## Ga1 In4 N2 Sb3 (R3m)
PET-OMat-S (machine-learned potential) results
bulk elastic modulus: 47 GPa

## Ba1 F1 Sc1 Si1 (P4/nmm), -1.5% biaxial strain in the (100) plane
r²SCAN results
remark: without LO-TO splitting
highest-frequency Γ mode without LO–TO splitting: 322 cm^-1

## Cs2 S1 Se3 Sn2 Sr1 (Cm)
PET-MAD-S 1.6 (machine-learned potential) results
speed of sound (shear waves, polycrystal): 1.457 km/s
Debye temperature from elastic constants: 148.4 K

## Al2 In1 N1 Sb2 (Cm)
rev-vdW-DF2 results
remark: doubtful: it includes the strain energy of another functional's geometry
enthalpy of formation: -0.27 eV per atom

## potassium dichloroargentate (R-3m), on the lattice of KAuCl2
HSE06+BSE results
ground-state direct-exciton binding energy: 2.442 eV
energy of the first bright exciton: 4.190 eV
BSE refractive index at 589 nm: 1.710

## As3 Ga1 In3 Sb1 (Amm2), +3.6% biaxial strain in the (100) plane, other dimensions held
r²SCAN results
ΔE vs. the undeformed cell: 27.71 meV atom⁻¹
half-trace of the in-plane stress tensor (compression negative): 4.042 GPa

## 2H-BaNiO3 (P63/mmc), +0.75% biaxial strain in the (10-10) plane
optB86b-vdW results
computed Eg (direct): 1.179 eV

## FeSi-type ruthenium monosilicide, +1% uniaxial strain along [110]
LDA (VWN) results
computed Eg (direct): 0.305 eV
expt.: unstrained RuSi (P213): band gap 0.26 eV (electrical transport)

## NaTlFe2Se4 (C2), on the lattice of NaTlFe2S4
mTASK results
net magnetic moment μ: 0.00 Bohr magnetons per atom

## In1 Mg1 P1 (P3m1)
N12 results
average volume per atom: 21.3 Å^3/atom

## Ba2 O4 Pb1 Sr1 (P4/mmm)
LDA results
bulk elastic modulus: 102 GPa

## Cu1 Mg1 Ni1 Y1 (F-43m), on the lattice of MgScNiCu
r²SCAN results
net magnetic moment μ: 0.00 Bohr magnetons per atom

## Cl1 Cs1 O6 Ti1 (P312), -1.2% biaxial strain in the (0001) plane
HSE results
computed Eg (direct): 3.164 eV

## Ga1 N4 Sc1 Y2 (R3m)
PET-OMAD-S (machine-learned potential) results
remark: without LO-TO splitting
highest-frequency Γ mode without LO–TO splitting: 625 cm^-1

## Cu1 Ni1 S2 (P-4m2)
LDA results
bulk elastic modulus: 38 GPa

## Au8 Cr1 Zr1 (P4/m)
r2SCAN+rVV10 results
density of electronic states g(E) within roughly 0.2 eV on either side of the Fermi level: 0.373 states/eV per atom
maximum spin magnetic moment on a single atom: 3.823 μB

## Al1 As1 In1 P1 (Pmm2), -1.5% uniaxial strain along [001]
GFN1-xTB (tight binding) results
ΔE vs. the undeformed cell: 0.578 meV atom⁻¹
uniaxial stress σ (positive in tension): -0.488 GPa

## As4 B3 Sb1 (P-4m2)
BEEF-vdW results
enthalpy of formation: 0.17 eV per atom

## Mg1 Pb4 S1 Se4 (R3m)
PET-OMAD-S (machine-learned potential) results
enthalpy of formation: -0.48 eV per atom

## lithium aluminum disulfide (P-3m1)
PBEsol on HSE06 bands+SOC results
mean mobility of electrons over crystal directions at 300 K: 71.59 cm²/Vs
in-plane (basal) electron mobility at 300 K: 92.54 cm²/Vs
electron mobility along the c axis at 300 K: 29.69 cm²/Vs
directionally averaged hole mobility at 300 K: 16.53 cm²/Vs
basal-plane μp at 300 K: 22.99 cm²/Vs
μh (∥ c, 300 K): 3.614 cm²/Vs

## Mg3 S1 Te3 Zn1 (R3m)
r2SCAN+D4 results
hole conductivity effective mass (directional harmonic mean): 0.393 m_0

## Hg1 Pb3 S1 Te3 (R3m)
r²SCAN results
enthalpy of formation: -0.40 eV per atom

## CuHg2AlSe4 (I-42m)
LDA results
remark: without LO-TO splitting
highest-frequency Γ mode without LO–TO splitting: 350 cm^-1

## Hg1 Mg1 O2 (R-3m)
SCAN+rVV10 results
enthalpy of formation: -1.76 eV per atom

## Ca3 Pt4 Zn1 (I4/mmm)
LDA results
remark: doubtful: it includes the strain energy of another functional's geometry
enthalpy of formation: -0.68 eV per atom

## B1 Ca1 Co2 P1 (I4mm)
GGA-PBEsol results
electron-phonon resistivity at 300 K: 16.6 μΩ-cm

## ScBiO4 (Cmmm)
GGA-PBEsol results
remark: doubtful: the gap is so narrow that the bands may be inverted
conduction-band effective mass: 0.21 m_0

## Na3AgCl3Br (Pm-3m)
SevenNet-0 (machine-learned potential) results
enthalpy of formation: -1.49 eV per atom

## ScPbIO6 (P312)
r²SCAN results
hole conductivity effective mass (directional harmonic mean): 0.683 m_0

## ZrSe2I2 (C2/m), +1% biaxial strain in the (001) plane
GW (G0W0 from r2SCAN) results
computed band gap: 2.32 eV

## Cd1 Pb2 Sn1 Te4 (P4mm)
optB88-vdW results
remark: without LO-TO splitting
highest-frequency Γ mode without LO–TO splitting: 114 cm^-1

## InNbO4 (F-43m)
SevenNet-0 (machine-learned potential) results
average volume per atom: 30.6 Å^3/atom
expt.: InNbO4 (P2/c): volume 11.96 Å³/atom (diffraction)